{"formula": "Sn5Te", "sg": "C2/m", "xc": "r2SCAN", "average distance from the Sn site to its 10 nearest neighbors [Å]": 3.381}
{"formula": "AlBN2", "sg": "Pmc21", "xc": "PBEsol", "volume per atom [Å³/atom]": 8.0}
{"formula": "Na4H2O2BrCl", "sg": "Pm", "xc": "PBEsol", "volume per atom [Å³/atom]": 15.8}
{"formula": "YTiSe", "sg": "P4/nmm", "xc": "rSCAN", "computed band-gap energy [eV]": 0.00}
{"formula": "Al2S2IBr", "sg": "Cm", "xc": "MGGAC", "computed lowest direct bandgap [eV]": 2.882}
{"formula": "VNb2", "sg": "P-3m1", "xc": "PBEsol", "bulk modulus B [GPa]": 182}
{"formula": "KCu3S2", "sg": "P-3m1", "xc": "LDA", "remark": "doubtful: it relaxed to a cell whose proportions differ from the given one's by over 8%", "volume per atom [Å³/atom]": 20.3, "experiment": "KCu3S2 (C2/m): volume 18.23 Å³/atom (diffraction)"}
{"formula": "GaIn4As3P2", "sg": "R3m", "case": "at 2 GPa", "xc": "PBEsol", "computed band-gap energy [eV]": 0.00}
{"formula": "CdHg4Te5", "sg": "I-4m2", "xc": "Stillinger-Weber (force field)", "remark": "without LO-TO splitting", "highest-frequency Γ mode without LO–TO splitting [cm⁻¹]": 193, "experiment": "Hg0.8Cd0.2Te (alloy, F-43m): highest zone-centre phonon 152 cm⁻¹ (film, 300 K, far-infrared reflectivity)"}
{"formula": "IrGe2", "sg": "P6/mmm", "xc": "MS-PBEl", "remark": "doubtful", "⟨v_F⟩ [10⁵ m/s]": 5.486}
{"formula": "NbZrTi2N4", "sg": "Pmm2", "xc": "PBEsol", "Debye temperature Θ_D from the average sound velocity [K]": 718.0}
{"formula": "B8 aluminum arsenide", "case": "-1.2% biaxial strain in the (0001) plane", "xc": "LDA", "lowest zone-centre optic mode frequency (negative when imaginary) [cm⁻¹]": 152.1}
{"formula": "Sr3GeN3", "sg": "R-3", "xc": "HLE17", "harmonic mean of the directional hole effective masses [m0]": 1.028}
{"formula": "TiCuIn", "sg": "P63/mmc", "xc": "SevenNet-l3i5 (machine-learned potential)", "volume per atom [Å³/atom]": 16.8}
{"formula": "Ti2WIn", "sg": "P4/mmm", "case": "+2% uniaxial strain along [110]", "xc": "PET-OMat-S (machine-learned potential)", "remark": "without LO-TO splitting", "highest-frequency Γ mode without LO–TO splitting [cm⁻¹]": 284}
{"formula": "Cd3PbSeTe3", "sg": "R3m", "xc": "PET-OMAD-S (machine-learned potential)", "volume per atom [Å³/atom]": 35.0}